Calculated properties

compound, space group, case, method, remark, result, experimental value
RhGaS, #31, -1% uniaxial strain along [010], rMS-RPBEl, -, computed band gap 0.38 eV, -
MnCr₂Te₄, #2, -, r2SCAN, -, shear modulus (Hill average) 26.57 GPa; Young's modulus (Hill average) 66.84 GPa; highest zone-centre vibration of the computed cell 234.2 cm⁻¹; largest spin moment on one atom 4.403 μB; Poisson's ratio (Hill average) 0.258; longitudinal speed of sound in a polycrystal 3.619 km/s, -
Cd₃Sn₃Se₂Te₄, #12, on the lattice of Pb3Sn3Se2Te4, HSE06, doubtful, computed band gap 0.30 eV, -
full-Heusler TiCo₂Si, -, -, r2SCAN, -, volume 11.7 Å³ per atom, -
K2ZnGeCl6, R3, -1.5% biaxial strain in the (10-10) plane, r2SCAN, -, "energy relative to the unstrained cell 0.334 meV/atom; mean in-plane stress, positive in tension -0.105 GPa", -
YAuLi, #8, -, r2SCAN, -, lattice constant a 8.870 Å; lattice constant b 7.243 Å; lattice constant c 4.439 Å; density 7.875 g/cm³; mean distance to the nearest neighbour 2.746 Å; mean distance from Y to its 12 nearest neighbours 3.172 Å, -
carborundum (SiC), #44, -0.8% biaxial strain in the (100) plane, Tersoff (force field), doubtful: it relaxed to a cell whose proportions differ from the given one's by over 8%, volume 10.3 Å³ per atom, "unstrained SiC (24-layer polytype, R3m): volume = 10.37 Å³/atom (diffraction)"
TaNbAsP, Cm, -, HSE06, -, computed band gap 0.00 eV, -
BeSiB, #216, -, AM05, -, energy of formation 0.31 eV per atom, -
KGeNO, Pmmn, -, mTASK, -, computed band gap 2.98 eV, -
6H-cadmium diiodide, #156, -, PET-OMAD-S+D3(BJ) (machine-learned potential), without LO-TO splitting, top optical phonon 151 cm⁻¹, -
titanium(III) phosphide (TiP), #187, -, LDA (VWN), -, net moment 0.16 μB per atom, -
ScW, P4/nmm, -, r2SCAN, -, density 9.601 g/cm³; mean distance to the nearest neighbour 2.784 Å; lattice constant a 3.233 Å; lattice constant c 7.571 Å; mean distance from the Sc site to its 14 nearest neighbours 3.288 Å, -
Cu₂Pt, #227, -, r2SCAN, -, computed band gap 0.00 eV, -
Ba₂FeSbO₆, #225, -, PBEsol, not the ground state, shear modulus (Hill average) 82.79 GPa; Young's modulus (Hill average) 210.0 GPa; elastic constant C11 231.2 GPa; elastic constant C12 111.1 GPa; elastic constant C44 102.7 GPa; largest spin moment on one atom 3.872 μB, -
Co₂FeAl, #225, +0.75% uniaxial strain along [111], PBEsol, -, lowest optical phonon at the zone centre (negative if imaginary) 241.7 cm⁻¹, -
MgZnO₂, #129, at 4.5 GPa, PET-OMAD-S (machine-learned potential), -, volume 9.3 Å³ per atom, -
BaCaCu₄Si₄N₂, #65, -, PET-OMAD-S (machine-learned potential), -, volume 15.4 Å³ per atom, -
MnWV₄, #119, -, PBEsol+DMFT, -, largest lasting moment of a d shell in the paramagnet 2.450 μB; largest instantaneous moment of a d shell 3.054 μB, -
Lu₂SiGeS₂, #115, -, HSE06, -, volume 19.4 Å³ per atom, -
Zr₈FeNi₃, #89, -, LAK, -, density of states within about 0.4 eV of the Fermi level 1.061 states/eV per atom, -
Sc₆HfZrCu₄, #139, -, SG4, -, volume 18.7 Å³ per atom, -
anti-NiAs-type niobium(III) nitride, -, +0.5% biaxial strain in the (11-20) plane, PBEsol, without LO-TO splitting, top optical phonon 652 cm⁻¹, -
LiC2HO2, P-1, -, optB86b-vdW, -, computed band gap 3.18 eV, -
Ba₂N₂F, #15, -, PET-MAD-S 1.6 (machine-learned potential), -, volume 21.4 Å³ per atom, -
RuCoNi₂Si₈, #123, -, HSE06, -, energy of formation -0.40 eV per atom, -
Mo4IrPt3, Amm2, -, HSE06, -, volume 14.8 Å³ per atom, -
Ti2Ge5C7, R3m, -, HSE06, without LO-TO splitting, top optical phonon 797 cm⁻¹, -
Ga₆ScAlO₁₂, #148, -, PBEsol, -, static permittivity 20.6, -
LiAgSe, #216, on the lattice of LiAgTe, LDA, without LO-TO splitting, top optical phonon 177 cm⁻¹, -
Cd₂Br₃Cl₃, #5, at 0.5 GPa, PBEsol, -, static permittivity 7.0, -
AlIn₃SnO₈, #8, -, HSE06+BSE, -, refractive index at 589 nm with excitons 1.974, -